Calculated properties

tetragonal Al4Ag8Na (No. 139) | r²SCAN+rVV10 | formation energy per atom: -0.07 eV atom⁻¹
trigonal VTa2C3 (No. 164) | r2SCAN | formation energy per atom: -0.61 eV atom⁻¹
monoclinic Pt2BaP3 (No. 14) | r2SCAN | B_0: 96 GPa
orthorhombic Ni5Mn (No. 65), Ne in an interstitial position | r2SCAN (remark: with the framework broken) | binding energy for single-Ne insertion: -7.80 eV
tetragonal CuTlTe(103) surface (No. 129) | r²SCAN+rVV10 (remark: perhaps lowered by a distortion) | E_surf: 0.24 J m-2
triclinic Al8In3AcSb12 (No. 1) | HSEsol | average volume per atom: 30.7 Å^3/atom
trigonal Mg2K2Si2O7 (No. 162) | r2SCAN | average volume per atom: 11.3 Å^3/atom
monoclinic Sr2AgAs2O8 (No. 12) | r2SCAN | magnetic moment per atom: 0.00 Bohr magnetons per atom
Ba2Ca3Mg2 (Cmmm) | r²SCAN+rVV10 (remark: the magnetic order is undecided) | largest atomic magnetic moment: 0.02 μ_B | spontaneous magnetization: 0.01 T
4H-SiC (P63mc), O on C's site | the study of a defect in HSE06 (with r²SCAN's lattice and size correction) | donor level below the CBM (HSE06): 0.62 eV | min(E_T − E_V, E_C − E_T) for the deepest defect level in HSE06: 1.03 eV
monoclinic In15BiPb8O40 (No. 8) | r2SCAN | mass per unit volume: 7.24 g cm⁻³ | energy above the convex hull of competing phases: 48 meV atom⁻¹ | energy of cohesion: 4.15 eV atom⁻¹
tetragonal GaInMgTe4 (No. 82) | HSE06+D3 | formation energy per atom: -0.56 eV atom⁻¹
tetragonal NpRb2O4 (No. 139) | r²SCAN+U | largest atomic magnetic moment: 0.96 μ_B | spontaneous magnetization: 0.00 T | FM stabilisation energy against the most favourable competing order: -14 meV per magnetic atom
orthorhombic AlLiSe2 (No. 33) | HSE06 | calculated E_g: 4.22 eV; vs measured: band gap 3.6 eV (powder, optical band gap)
cubic Ba12Si3O5(100) surface (No. 230) | r2SCAN (remark: on the first side of (100), with the saddle 0.14 eV below the gas) | kinetic barrier to dissociative adsorption of H2 gas with the r2SCAN meta-GGA: 0 eV
SrZrO3 (Pnma), (010) surface | HSE06, as a correction to r²SCAN+rVV10 (remark: from the mean of two faces 1.6 eV apart; about 1.6 eV more on a face of like energy) | HSE06 depth of the valence band maximum below the vacuum level: 5.85 eV | electron affinity (EA) from the HSE06 hybrid functional: 0.51 eV
tetragonal CdBaAsF (No. 129) | r2SCAN | magnetic moment per atom: 0.00 Bohr magnetons per atom
tetragonal In2SbTe(210) surface (No. 123) | r²SCAN+rVV10 | E_surf: 0.51 J m-2
orthorhombic Pb2Pd3As(100) surface (No. 36) | RPA, on RPBE's structures | E_ads(H) from the RPA: 0.04 eV | CO adsorption energy E_ads calculated within the random-phase approximation (RPA): -0.45 eV | ΔE_H* − ΔE_CO* at the RPA level: 0.49 eV
orthorhombic CuTmS2(001) surface (No. 62) | r2SCAN | E_surf: 0.58 J m-2
monoclinic Hg2MgTe3 (No. 9), Zn in an interstitial position | a hydrogen-like model (on r²SCAN+rVV10's band mass) (remark: a hydrogen-like estimate) | donor depth below E_c: 0.01 eV | deepest defect energy level (above the VBM or below the CBM, whichever is closer): 0.02 eV
cubic Cu7Ge (No. 225) | r2SCAN | average volume per atom: 11.9 Å^3/atom
orthorhombic IrCu2O6 (No. 58) | r2SCAN | average volume per atom: 10.4 Å^3/atom
tetragonal InCu2BSe4(100) surface (No. 82) | r2SCAN | E_surf: 0.62 J m-2